Within r2SCAN meta-GGA, Ag3PS4 (space group No. 31) is found to have an a of 7.635 Å, a unit cell dimension b of 6.910 Å and a c of 6.510 Å. As measured, it has a = 7.638, b = 6.853, c = 6.498 Å (single crystal, 296 K, single-crystal XRD, on the paper's own axes).

Y8Zn4Ge4AsN15 (space group No. 8) was studied in HSE06 hybrid DFT, where its a equals 10.81 Å, its unit cell dimension b equals 14.06 Å and its c equals 8.499 Å.

Within r2SCAN meta-GGA, tantalum at the hafnium position (Ta_Hf) in HfCoAl2 (space group No. 123) (1/8 substitution) is found to have an a of 2.928 Å, a c of 6.898 Å, an average distance from the dopant site to its 12 nearest neighbors of 2.915 Å and a per-atom volume change ΔV/V0 of -0.931 %.

Within r2SCAN meta-GGA, Ti3Pd2 (space group No. 123) is found to have an a of 2.869 Å, a c of 19.19 Å, a mass per unit volume of 7.491 g/cm^3, an avg. NN distance rNN of 2.781 Å and a minimum distance between any two atoms of 2.767 Å.

Within r2SCAN meta-GGA, Li2PtO3 (space group No. 12) is found to have an a of 5.194 Å, a unit cell dimension b of 8.986 Å, a c of 5.071 Å, a mass per unit volume of 7.673 g/cm^3, an avg. NN distance rNN of 2.055 Å and a β angle of the conventional unit cell of 110.0 deg. Experimentally, it has a = 5.184 Å (on the paper's own axes).

Within r2SCAN meta-GGA, La2RuN3 (space group No. 71) is found to have an a of 3.679 Å, a unit cell dimension b of 3.801 Å and a c of 13.22 Å.

Within DFT (PBEsol), manganese at the cobalt position (Mn_Co) (site 2 of 3) in RuCo5Cu2 (space group No. 187) (5% Mn substitution) is found to have an a of 2.509 Å, a c of 16.41 Å, an average distance from the dopant site to its 12 nearest neighbors of 2.497 Å and a per-atom volume change ΔV/V0 of 0.425 %.

Within r2SCAN meta-GGA, nitrogen at the carbon position (N_C) (site 4 of 5) in Ta3NbC4 (space group No. 166) (4.17% N substitution) is found to have an a of 3.157 Å, a c of 61.93 Å, an average distance from the dopant site to its 6 nearest neighbors of 2.302 Å and a per-atom volume change ΔV/V0 of -0.040 %.

Zr4Ti3N7 (space group No. 2) was studied in r2SCAN meta-GGA, where its a equals 3.139 Å, its unit cell dimension b equals 7.057 Å and its c equals 7.698 Å.

Within r2SCAN meta-GGA, ZrAgIn2 (space group No. 123) is found to have an a of 4.434 Å, a c of 4.225 Å, a mass per unit volume of 8.571 g/cm^3, an avg. NN distance rNN of 3.062 Å and a mean interatomic distance between indium and its 12 nearest neighbouring atoms of 3.087 Å.

Sulfur at the tellurium position (S_Te) (site 3 of 3) in Y8Sb3Te4 (space group No. 12) (1/8 substitution) was studied in r2SCAN meta-GGA, where its a equals 12.15 Å, its unit cell dimension b equals 12.16 Å, its c equals 8.583 Å, its average distance from the dopant site to its 6 nearest neighbors equals 2.817 Å and its per-atom volume change ΔV/V0 equals -1.791 %.

Within r2SCAN meta-GGA, Mg2ZnGa9 (space group No. 123) is found to have an a of 4.123 Å and a c of 12.36 Å.

Within r2SCAN+D3(BJ), arsenic at the bismuth position (As_Bi) (site 2 of 2) in Bi2SbSe3 (space group No. 164) (1/12 substitution) is found to have an a of 4.145 Å, a c of 23.59 Å, an average distance from the dopant site to its 6 nearest neighbors of 2.848 Å and a per-atom volume change ΔV/V0 of -0.923 %.

Within r2SCAN meta-GGA, Ga2B5N6P (space group R3m) is found to have an a of 2.848 Å and a c of 49.33 Å.

Vanadium at the aluminum position in rhombohedral BiAlO3 (12.5% V substitution) was studied in r2SCAN meta-GGA, where its a equals 5.402 Å, its c equals 13.41 Å, its average distance from the dopant site to its 6 nearest neighbors equals 2.001 Å and its per-atom volume change ΔV/V0 equals 1.494 %.

Cadmium at the silver position (Cd_Ag) in BaAg2SiSe4 (space group No. 121) (25% Cd substitution) was studied in r2SCAN meta-GGA, where its a equals 7.223 Å, its c equals 8.245 Å, its average distance from the dopant site to its 4 nearest neighbors equals 2.805 Å and its per-atom volume change ΔV/V0 equals 2.247 %.

Within r2SCAN meta-GGA, Re substituting for In in InN (space group F-43m) (1 in 16) is found to have an a of 5.004 Å, an average distance from the dopant site to its 4 nearest neighbors of 1.926 Å and a per-atom volume change ΔV/V0 of 0.283 %.

Within r2SCAN meta-GGA, CdZnS2 (space group No. 8) is found to have an a of 13.17 Å, a unit cell dimension b of 3.954 Å and a c of 6.944 Å.

Within DFT (PBEsol), nitrogen at the carbon position (N_C) (site 3 of 5) in NbTaSi3C5 (space group No. 156) (6.67% N substitution) is found to have an a of 3.156 Å, a c of 13.53 Å, an average distance from the dopant site to its 4 nearest neighbors of 1.941 Å and a per-atom volume change ΔV/V0 of -0.669 %.

Pd5Ag4 (space group No. 139) was studied in r2SCAN meta-GGA, where its a equals 8.496 Å, its c equals 3.954 Å, its mass per unit volume equals 11.21 g/cm^3, its avg. NN distance rNN equals 2.799 Å and its minimum distance between any two atoms equals 2.798 Å.

Within r2SCAN meta-GGA, antimony at the calcium position (Sb_Ca) in SrCaSn2O6 (space group No. 31) (1/4 substitution) is found to have an a of 8.021 Å, a unit cell dimension b of 5.765 Å, a c of 5.696 Å, an average distance from the dopant site to its 8 nearest neighbors of 2.548 Å and a per-atom volume change ΔV/V0 of 2.574 %.

Within r2SCAN+D3(BJ), Hf2TaS3Te3 (space group No. 8) is found to have an a of 14.36 Å, a unit cell dimension b of 3.682 Å, a c of 9.498 Å, a mass per unit volume of 7.237 g/cm^3, an avg. NN distance rNN of 2.604 Å and a β angle of the conventional unit cell of 111.7 deg.

CaF2 (space group No. 189) was studied in HSE06 hybrid DFT, where its a equals 6.036 Å and its c equals 3.520 Å.

Within r2SCAN meta-GGA, MgGa12 (space group No. 204) is found to have an a of 7.778 Å.

Within r2SCAN meta-GGA, lead at the silver position (Pb_Ag) (site 2 of 2) in Ag2SbAlTe4 (space group No. 82) (1/10 substitution) is found to have an a of 6.438 Å, a c of 13.29 Å, an average distance from the dopant site to its 4 nearest neighbors of 3.157 Å and a per-atom volume change ΔV/V0 of 1.246 %.

Within r2SCAN meta-GGA, tin at the scandium position (Sn_Sc) (site 3 of 4) in YSc4AlN6 (space group No. 156) (25% Sn substitution) is found to have an a of 3.180 Å, a c of 15.74 Å, an average distance from the dopant site to its 6 nearest neighbors of 2.209 Å and a per-atom volume change ΔV/V0 of 0.908 %.

Within DFT (PBEsol), a (101) thin film of ZrCo2Ni4 (roughly 11 angstroms thick, using the ordered phase's crystallographic axes) is found to have an a of 5.990 Å, a unit cell dimension b of 7.557 Å, an avg. NN distance rNN of 2.361 Å and a z_max − z_min of the atomic positions of 9.441 Å.

Ruthenium at the cobalt position (Ru_Co) (site 1 of 2) in Mn2IrCo2PtAl2 (space group No. 115) (1/8 substitution) was studied in DFT (PBEsol), where its a equals 4.165 Å, its c equals 5.877 Å, its average distance from the dopant site to its 8 nearest neighbors equals 2.572 Å and its per-atom volume change ΔV/V0 equals 0.723 %.

Fr2KRuF6 (space group No. 225) was studied in DFT (PBEsol), where its a equals 9.124 Å.

Within r2SCAN meta-GGA, Y4Al4O11 (space group No. 6) is found to have an a of 5.176 Å, a unit cell dimension b of 7.346 Å and a c of 5.322 Å.

Iodine at the selenium position (I_Se) (next to 4 Zn) in HgZn3SSe3 (space group No. 1) (1/12 substitution) was studied in r2SCAN meta-GGA, where its a equals 4.057 Å, its unit cell dimension b equals 7.091 Å, its c equals 7.139 Å, its average distance from the dopant site to its 4 nearest neighbors equals 2.857 Å and its per-atom volume change ΔV/V0 equals 3.487 %.

Within r2SCAN meta-GGA, Sn substituting for Ta (site 2 of 2) in Ta3N5 (space group Cmcm) (8.33% Sn) is found to have an a of 3.878 Å, a unit cell dimension b of 10.33 Å, a c of 10.32 Å, an average distance from the dopant site to its 6 nearest neighbors of 2.161 Å and a per-atom volume change ΔV/V0 of 1.033 %.